Simulation summary

δ-CsI3Pb (Pnma, orthorhombic)
functional: PBE
volume: 48.5 Å3/atom
measured: volume 47.46 Å³/atom (295 K, diffraction)

wurtzite CdSe (P63mc, hexagonal)
functional: OFR2
volume: 28.1 Å3/atom
measured: volume 28.05 Å³/atom (diffraction)